Computed values

Compound  Space group  System  experimental value  Theory  Theoretical energy gap [eV]
monoclinic Ca$_2$MnBiO$_6$  C2/m  -2.4% uniaxial strain along [010]  -  r2SCAN  0.00
orthorhombic Ba$_3$Sr$_5$Mg  Imm2  -  -  MS1  0.00
hexagonal Ba$_2$TlPCl$_2$  P$\bar{6}$m2  -0.75% uniaxial strain along [1-100]  -  r2SCAN  0.80
orthorhombic ZrSnTe$_4$  Imm2  -  -  HSE06  0.00
tetragonal Ti$_3$WAl$_2$  P4/mmm  -  -  HSE12s  0.00
orthorhombic Ag$_2$GeS$_3$  Cmc2$_1$  -1.2% uniaxial strain along [010]  unstrained Ag2GeS3 (Cmc21): band gap 2.04 eV (powder, UV-vis diffuse reflectance)  HSE06  1.77
CaSnN2  P4/nmm, no. 129  -  CaSnN2 (R-3m): band gap 2.3 eV (UV-vis diffuse reflectance)  HSE06  1.57
Pt2Ag3  I4/mmm  on the lattice of Pt2Pd3  -  HSE06  0.00